CoFeNi2 (Pmmm)
functional: MACE-MPA-0 (machine-learned potential)
remark: not the ground state
mean atomic volume: 11 Å³ per atom

tetragonal ZrHfN2 (P4/nmm, tetragonal), (110) in-plane biaxial strain of -1.2%
functional: PET-MAD-S 1.6 (machine-learned potential)
mean atomic volume: 12 Å³ per atom

24R-SiC (R3m)
functional: non-SCC DFTB (tight binding)
mean atomic volume: 11 Å³ per atom
measured: volume 10.37 Å³/atom (24-layer polytype, diffraction)

rhombohedral BiLiO2 (R-3m, rhombohedral)
functional: PBEsol
mean atomic volume: 13 Å³ per atom
measured: BiLiO2 (Ibam): volume 14.51 Å³/atom (diffraction)

monoclinic NiPdPt2Si4 (Pm, monoclinic)
functional: MACE-MPA-0 (machine-learned potential)
mean atomic volume: 14 Å³ per atom

cubic VNb (Pm-3m, cubic)
functional: rSCAN
remark: doubtful
mean atomic volume: 16 Å³ per atom

orthorhombic CuCl2 (copper(II) chloride) (Pnnm, orthorhombic), (010) in-plane biaxial strain of -3%
functional: rev-vdW-DF2
mean atomic volume: 22 Å³ per atom
measured: unstrained CuCl2 (C2/m): volume 21.92 Å³/atom (diffraction)

orthorhombic CaSSe4 (Pmn2_1, orthorhombic)
functional: rev-vdW-DF2
mean atomic volume: 33 Å³ per atom

4H-carbon
functional: PBEsol
mean atomic volume: 6 Å³ per atom
measured: C (Fd-3m): volume 5.67 Å³/atom (303 K, diffraction)

hexagonal CoTi (P-6m2, hexagonal)
functional: LDA
mean atomic volume: 13 Å³ per atom

orthorhombic MnNF (Pmn2_1, orthorhombic)
functional: PBEsol
mean atomic volume: 11 Å³ per atom

wurtzite indium antimonide, at p = 0.5 GPa
functional: PBE
mean atomic volume: 36 Å³ per atom
measured: InSb (F-43m) at ambient pressure: volume 33.98 Å³/atom (diffraction)

trigonal PbSnAg5O6 (P312, trigonal)
functional: r2SCAN
mean atomic volume: 15 Å³ per atom

InGaSb2 (Pmmn), at 6 GPa
functional: PBEsol
mean atomic volume: 23 Å³ per atom

Sr3Os2MnO9 (Cmcm)
functional: PBE+U
mean atomic volume: 13 Å³ per atom

BaSrTi2O6 (P4/mmm), P4/mmm order with 67% unlike pairs
functional: PET-OMat-S (machine-learned potential)
mean atomic volume: 13 Å³ per atom

GaP (gallium phosphide)
functional: LAK
mean atomic volume: 21 Å³ per atom
measured: volume 20.24 Å³/atom (diffraction)

rocksalt zirconium nitride, under uniaxial strain of +0.75% in the [001] direction
functional: rev-vdW-DF2
mean atomic volume: 12 Å³ per atom
measured: unstrained ZrN (Fm-3m): volume 11.99 Å³/atom (diffraction)

cubic In3La (Pm-3m, cubic)
functional: LDA
mean atomic volume: 25 Å³ per atom

312 MAX phase Ti3C2Ge, (0001) in-plane biaxial strain of -0.8%
functional: PBEsol
mean atomic volume: 12 Å³ per atom

cubic LaCuK2Cl6 (Fm-3m, cubic), at p = 8 GPa
functional: PBEsol
mean atomic volume: 24 Å³ per atom

monoclinic ZrCu (Cm, monoclinic), (001) in-plane biaxial strain of +1%
functional: PET-OMAD-S (machine-learned potential)
mean atomic volume: 17 Å³ per atom

A15 V3Ge (Pm-3n)
functional: PBE
mean atomic volume: 14 Å³ per atom
measured: volume 13.69 Å³/atom (diffraction)

MnCo7 (P4/mmm)
functional: SevenNet-l3i5 (machine-learned potential)
mean atomic volume: 11 Å³ per atom

CdHgS2 (P3m1), -0.75% biaxial strain in the (0001) plane
functional: LDA
mean atomic volume: 24 Å³ per atom

monoclinic Cu4SiCO6 (C2, monoclinic)
functional: WC
mean atomic volume: 14 Å³ per atom

trigonal AlGaN2 (P3m1, trigonal), (0001) in-plane biaxial strain of -1.2%
functional: PET-OMat-S (machine-learned potential)
mean atomic volume: 11 Å³ per atom

ZrGe3Si2N8 (C2)
functional: PBEsol
mean atomic volume: 11 Å³ per atom

monoclinic WHfO5 (Pm, monoclinic), under uniaxial strain of -1.2% in the [001] direction
functional: PBEsol
mean atomic volume: 13 Å³ per atom

Rb2TaNbO6 (Pmm2)
functional: PBEsol
mean atomic volume: 13 Å³ per atom

cubic FePt (iron platinum) (Pm-3m, cubic)
functional: rev-vdW-DF2
remark: not the ground state
mean atomic volume: 14 Å³ per atom
measured: FePt (P4/mmm): volume 13.80 Å³/atom (diffraction)

trigonal ZnSnN2 (zinc tin nitride) (P3m1, trigonal)
functional: SevenNet-l3i5 (machine-learned potential)
mean atomic volume: 14 Å³ per atom